BaGeOsO6 in No. 149
functional: DFT (r2SCAN)
volume: 14.4 Å^3/atom

Mo2CuAl3 in No. 194
functional: DFT-PBEsol
volume: 13.8 Å^3/atom

ZrSnPtSe4S2 in Cm
functional: rev-vdW-DF2
volume: 23.4 Å^3/atom

VCd3Ga3 in No. 166
functional: hybrid DFT (HSE06)
volume: 18.9 Å^3/atom

WAl in P4/nmm
functional: DFT (r2SCAN)
volume: 15.3 Å^3/atom

Ga4AlBN4Bi2 in Cm
functional: optB88-vdW
volume: 17.4 Å^3/atom

LiSrAs in No. 62
functional: DFT (r2SCAN)
volume: 23.3 Å^3/atom
lab value: volume = 23.13 Å³/atom (295 K, diffraction)

MgCd7Ga in No. 42
functional: HISS
volume: 21.4 Å^3/atom

Co4Ga in No. 87
functional: MACE-MPA-0 (machine-learned potential)
volume: 11.5 Å^3/atom

V16ON in No. 65
functional: DFT-PBEsol
volume: 12.1 Å^3/atom

RbCdSbCl6 in No. 149
functional: DFT-PBEsol
volume: 32.3 Å^3/atom

AlGa3Sn4Te4 in No. 6
functional: r2SCAN+D3(BJ)
volume: 32.3 Å^3/atom

Ni3Cu2Ga in Cmmm
functional: r2SCAN+rVV10
volume: 11.0 Å^3/atom

La2Lu2Te2SeS in No. 10
functional: HSEsol
volume: 26.6 Å^3/atom

La3RhO7 in No. 63
functional: MACE-MPA-0 (machine-learned potential)
volume: 14.5 Å^3/atom

LaZrSi in No. 129
functional: SCAN+rVV10
volume: 24.8 Å^3/atom